{"formula": "Hf₃TiC₂Si₂", "sg": "P3m1, No. 156", "xc": "DFT-PBEsol", "lowest optical phonon at the zone centre (negative if imaginary) [cm⁻¹]": 71.32, "resistivity from phonons at 300 K (in the basal plane) [μΩ cm]": 19.47, "resistivity from phonons at 300 K (along c) [μΩ cm]": 24.87, "electron-phonon coupling constant λ": 0.417, "electrons' mean free path at 300 K [nm]": 7.472}
{"formula": "Ag₂HgSnSe₂Te₂", "sg": "Fmm2, No. 42", "xc": "vdW-DF3-opt1", "calculated band gap [eV]": 0.00}
{"formula": "HfSe", "sg": "P6₃/mmc, No. 194", "xc": "DFT-r2SCAN", "density [g/cm³]": 11.13, "mean distance to the nearest neighbour [Å]": 2.727, "lattice constant a [Å]": 3.451, "lattice constant c [Å]": 7.445, "shortest distance from Hf to another atom [Å]": 2.727}
{"formula": "Al4ZnGa", "sg": "P4/mmm", "xc": "DFT-HSE06", "calculated band gap [eV]": 0.00}
{"formula": "Fe₅CoAl₃Si₃", "sg": "Imm2, No. 44", "xc": "TM", "density of states within about 0.4 eV of the Fermi level [states/eV per atom]": 0.629}
{"formula": "Na₂InI₃", "sg": "Immm, No. 71", "xc": "SCAN", "energy of formation [eV per atom]": -1.25}
{"formula": "LuAl", "sg": "Pm3̄m, No. 221", "xc": "SevenNet-l3i5 (machine-learned potential)", "volume [Å³ per atom]": 21.8}
{"formula": "CaTlSbBr₂Cl₄", "sg": "C2, No. 5", "case": "uniaxial strain ∥ [001]: -1.5%", "xc": "DFT-PBEsol", "energy relative to the unstrained cell [meV/atom]": 0.213, "uniaxial stress, positive in tension [GPa]": -0.140}
{"formula": "LaY₂Tl₃Se₆", "sg": "C2/m, No. 12", "xc": "DFT-r2SCAN", "hole mass (harmonic mean over directions) [m_e]": 0.305, "highest zone-centre vibration of the computed cell [cm⁻¹]": 183.1, "energy of mixing from LaTlSe2 and YTlSe2 in the R-3m structure [meV/atom]": 4.642}
{"formula": "Sr₄S₂BrCl₃", "sg": "Cm, No. 8", "xc": "DFT-PBEsol", "volume [Å³ per atom]": 30.1}
{"formula": "PdIrGe2", "sg": "Pmc21", "xc": "DFT-PBEsol", "volume [Å³ per atom]": 15.6}
{"formula": "1T-PdSe₂", "case": "applied [0001]–[11̄00] shear of +0.75%", "xc": "DFT-PBEsol", "lowest optical phonon at the zone centre (negative if imaginary) [cm⁻¹]": 110.5}
{"formula": "Ti₂SSe₂Te", "sg": "P3m1, No. 156", "xc": "rVV10", "elastic constant C33 [GPa]": 43.76, "elastic constant C44 [GPa]": 11.43, "Poisson's ratio (Hill average)": 0.260}
{"formula": "Zr2RuIn", "sg": "P4/mmm", "xc": "PET-MAD-S 1.6 (machine-learned potential)", "bulk modulus [GPa]": 99}
{"formula": "KIrS₂", "sg": "P3̄m1, No. 164", "xc": "DFT-r2SCAN", "remark": "without LO-TO splitting", "top optical phonon [cm⁻¹]": 347}
{"formula": "Sr₃CaS₂O₂", "sg": "P4/mmm, No. 123", "xc": "DFT-r2SCAN", "mean electron mass [electron masses]": 0.43}
{"formula": "In₄Sb₃Se", "sg": "I4̄2m, No. 121", "xc": "SevenNet-0 (machine-learned potential)", "bulk modulus [GPa]": 33}
{"formula": "Cu3AsS4", "sg": "I-42m", "case": "+3% uniaxial strain along [100], other dimensions held", "xc": "DFT-r2SCAN", "calculated band gap [eV]": 0.00, "experiment": "unstrained Cu3AsS4 (I-42m): band gap 1.2 eV"}
{"formula": "InGaAlBAs₄", "sg": "I4̄, No. 82", "xc": "DFT-r2SCAN", "lowest optical phonon at the zone centre (negative if imaginary) [cm⁻¹]": 90.81, "mean electronic relative permittivity": 11.07, "long-wavelength refractive index (mean over directions)": 3.328}
{"formula": "PbCaF₄", "sg": "I4₁/amd, No. 141", "xc": "DFT (LDA)", "energy of formation [eV per atom]": -3.61}
{"formula": "InSb₂Se", "sg": "P1̄, No. 2", "xc": "DFT-PBEsol", "lowest optical phonon at the zone centre (negative if imaginary) [cm⁻¹]": 14.52}
{"formula": "Ga₂AlIn₂As₅", "sg": "R3m, No. 160", "xc": "TM", "volume [Å³ per atom]": 24.7}
{"formula": "Sc₂Mn₂NiRh₃", "sg": "Fmmm, No. 69", "xc": "DFT-r2SCAN", "density [g/cm³]": 7.884, "mean distance to the nearest neighbour [Å]": 2.676, "lattice constant a [Å]": 6.393, "lattice constant b [Å]": 8.583, "lattice constant c [Å]": 8.708, "mean distance from Rh to its 8 nearest neighbours [Å]": 2.688}
{"formula": "SrAgZn2Al", "sg": "Imm2", "xc": "HISS", "calculated band gap [eV]": 0.00}